First-principles data

We ran WC on YSc2Ga2N5 (R-3m) and found that its electron effective mass is 0.40 m_e.

We ran WC on alpha-Sn (Fd-3m) and found that its volume is 35.5 Å³/atom. As measured, Sn (Fd-3m) has a volume of 34.19 Å³/atom (diffraction).

When monoclinic CoNi3Ge2Si2 (Pm, no. 6) is calculated with SevenNet-0 (machine-learned potential), the volume is 12.7 Å³/atom.

When tetragonal LiO4I (I41/a, no. 88) is calculated with revPBE, the electron effective mass is 0.72 m_e.

We ran PBE on orthorhombic chromium zinc telluride CrZn2Te3 (Imm2, no. 44) (at 3 GPa) and found that its volume is 28.1 Å³/atom.

We ran CHGNet 0.3.0 (machine-learned potential) on hexagonal Co-Cu compound CoCu (P-6m2, no. 187) (+1% uniaxial strain along [11-20]) and found that its energy relative to the unstrained cell is 0.247 meV/atom and its uniaxial stress, positive in tension is 0.769 GPa.

We ran PBE on rhombohedral Mg2TiGeO6 (R3, no. 146) and found that its hole mass (harmonic mean over directions) is 1.633 m_e.

We ran PBEsol on trigonal ordered Mg0.5Zn0.5S0.5Se0.5 (P3m1, no. 156) (at 3 GPa) and found that its electron effective mass is 0.18 m_e.

We ran PBEsol on cuprite (Cu2O) (-0.75% biaxial strain in the (001) plane) and found that its energy relative to the unstrained cell is 0.229 meV/atom and its mean in-plane stress, positive in tension is -0.309 GPa.

When hexagonal Ta-Nb-Co-Cu compound TaNbCo3Cu3 (P-6m2, no. 187) is calculated with r²SCAN, the volume is 12.3 Å³/atom.

We ran PBE+D3(BJ) on trigonal Cd2AsBr (P3m1, no. 156) (remark: doubtful: the cell is unstable against strain in DFT) and found that its elastic constant C11 is 40.77 GPa, its elastic constant C12 is 55.38 GPa, its elastic constant C13 is 13.27 GPa, its elastic constant C33 is 36.01 GPa and its elastic constant C44 is 3.98 GPa.

When In4P2AsSb (Pm) is calculated with PET-OMat-S (machine-learned potential), the volume is 29.7 Å³/atom.